Sn3PtS8 (No. 166) was studied in TM, where its direction-averaged hole mass mh (harmonic mean) equals 1.136 m₀.
LiLaAg2P2 (No. 164) was studied in mTASK, where its direction-averaged hole mass mh (harmonic mean) equals 0.224 m₀.
BaPdO3 (No. 186) was studied in TPSS (remark: doubtful), where its direction-averaged hole mass mh (harmonic mean) equals 3.186 m₀.
Within r²SCAN+D3(BJ), Sb4As2S3Se6 (No. 2) is found to have a direction-averaged hole mass mh (harmonic mean) of 0.291 m₀, a median energy of optical transitions of 2.560 eV and an enthalpy of mixing ΔH_mix from the R-3m end members Sb2SSe2 and As2SSe2 of -1.359 meV atom⁻¹.
Within DFT-LDA, CsLiCdSe2 (I-4m2) is found to have a direction-averaged hole mass mh (harmonic mean) of 0.474 m₀.
epsilon-indium monoselenide (No. 187) was studied in PBEsol+D3(BJ), where its direction-averaged hole mass mh (harmonic mean) equals 0.108 m₀. Experimentally, InSe (gamma-rhombohedral, R3m) has a hole mass of 0.17 m_e (along c, quoted measured value from earlier work).
Within rVV10, a 2D sheet of PdP2S6 (No. 5) (3 layers thick) is found to have a direction-averaged hole mass mh (harmonic mean) of 0.752 m₀.
Within rev-vdW-DF2, AgP2BiSe6 (No. 148) is found to have a direction-averaged hole mass mh (harmonic mean) of 1.533 m₀.
Within r²SCAN+D4, Fr4OCl2 (No. 139) (remark: doubtful) is found to have a direction-averaged hole mass mh (harmonic mean) of 0.860 m₀.
Ca3SnSe4 (No. 221) was studied in HSE06 hybrid DFT, where its direction-averaged hole mass mh (harmonic mean) equals 0.033 m₀.
Cu2In2SeS3 (C2) was studied in r2SCAN meta-GGA (remark: doubtful: the gap is so narrow that the bands may be inverted), where its direction-averaged hole mass mh (harmonic mean) equals 0.249 m₀.
Bi2O2BrI (No. 99) was studied in r²SCAN+D3(BJ), where its direction-averaged hole mass mh (harmonic mean) equals 0.685 m₀.
A 2D sheet of aluminum chloride (No. 148) (4 layers thick) was studied in r²SCAN+rVV10 (remark: doubtful), where its direction-averaged hole mass mh (harmonic mean) equals 2.038 m₀.
Within rVV10, Na2TeI6 (R-3) is found to have a direction-averaged hole mass mh (harmonic mean) of 1.042 m₀, a Voigt–Reuss–Hill shear modulus of 7.29 GPa, a VRH Young's modulus of 18.89 GPa, a C11 of 26.11 GPa, a C12 of 9.40 GPa and a C13 of 11.11 GPa.
Within r²SCAN+D3(BJ), AlGaSe2 (Cm) is found to have a direction-averaged hole mass mh (harmonic mean) of 0.404 m₀, a Voigt–Reuss–Hill shear modulus of 18.75 GPa, a VRH Young's modulus of 46.74 GPa, an enthalpy of mixing ΔH_mix from the R-3m end members GaSe and AlSe of -20.65 meV atom⁻¹ and a VRH Poisson's ratio of 0.247.
Within r2SCAN meta-GGA, Sr4SnSiO8 (No. 22) (remark: doubtful: two programs disagree under PBEsol) is found to have a direction-averaged hole mass mh (harmonic mean) of 2.701 m₀.